First-principles data

As measured, AlLa3N (Pm-3m) has a = 5.09 Å (X-ray diffraction).
Q: What does PBEsol give for antiperovskite AlLa3N?
A: The a is 5.027 angstrom, the crystal density is 5.981 g/cm^3 and the ⟨dNN⟩ is 2.722 angstrom.

Task: estimate the MACE-MPA-0 (machine-learned potential) result for rhombohedral ordered Sn0.5Ge0.5 (R3m, no. 160) (-0.8% equibiaxial strain in (0001)).
Answer: average volume per atom 28.9 Å^3/atom

Task: estimate the PET-OMat-S (machine-learned potential) result for PtNiSi2 (Pmn21) (-2.4% biaxial strain in the (001) plane, other dimensions held).
Answer: strain energy 20.91 meV per atom and average in-plane stress (tensile positive) -10.74 GPa

Task: estimate the PBEsol result for tetragonal CaCu2O4Sr (P4/mmm, no. 123) (+0.5% equibiaxial strain in (001)).
Answer: mean density of states in a window of roughly ±0.2 eV centred on EF 0.180 states/eV per atom and strain energy 0.616 meV per atom

In the lab, unstrained Cu3SbS4 (I-42m) shows a volume of 19.49 Å³/atom (diffraction).
Q: What does PET-OMAD-S (machine-learned potential) give for famatinite Cu3SbS4 (I-42m) (-1% biaxial strain in the (001) plane)?
A: The average volume per atom is 18.8 Å^3/atom.

Task: estimate the PBE+rVV10L result for VN (P63/mmc).
Answer: mean density of states in a window of roughly ±0.2 eV centred on EF 0.494 states/eV per atom and average vF 2.596 10⁵ m/s

When AsGa (F-43m) is measured, the band gap is 1.4 eV (cubic, 298 K).
Task: estimate the r2SCAN result for AsGa.
Answer: theoretical electronic band gap 0.96 eV

Q: What does r2SCAN give for tetragonal BaO6SrZr2 (P4/mmm, no. 123) (+1% equibiaxial strain in (001))?
A: The out-of-plane strain ε⊥ for the (001) orientation is -0.476 %.

Q: What does PBE+D3(BJ) give for a sheet of I2Pb (biaxial strain ε∥ = +2%)?
A: The theoretical electronic band gap is 2.53 eV.

When AgAlTe2 (I-42d) at ambient pressure is measured, the volume is 29.31 Å³/atom (diffraction).
Task: estimate the PBE+D3(BJ) result for orthorhombic AgAlTe2 (Amm2, no. 38) (P = 1 GPa).
Answer: average volume per atom 25.3 Å^3/atom

Q: What does LDA give for orthorhombic Al9Nb2TaTi4 (Pmmm, no. 47) (+1% equibiaxial strain in (010))?
A: The first-shell Ti bond distance (max.) is 2.839 angstrom and the out-of-plane strain ε⊥ for the (010) orientation is -0.557 %.

Q: What does GLLB-SC give for monoclinic CdHg5Te6 (C2, no. 5)?
A: The theoretical smallest direct gap is 0.840 eV.

Task: estimate the MACE-MPA-0 (machine-learned potential) result for hexagonal CoCuGe2Mn2 (P-6m2, no. 187).
Answer: formation energy per atom -0.13 eV per atom

Task: estimate the PBEsol result for monoclinic AlAs3Ga3P (Pm, no. 6).
Answer: average Ga-site bond length (4 nearest neighbors) 2.429 angstrom

Task: estimate the PBE result for hexagonal ordered Ta0.5Nb0.5C (P-6m2, no. 187) (-2.4% equibiaxial strain in (11-20)).
Answer: mean density of states in a window of roughly ±0.2 eV centred on EF 0.800 states/eV per atom, average vF 3.373 10⁵ m/s, strain energy 28.30 meV per atom and average in-plane stress (tensile positive) -16.58 GPa

Task: estimate the PBEsol result for a sheet of ordered GeS0.5Se0.5.
Answer: theoretical smallest direct gap 1.071 eV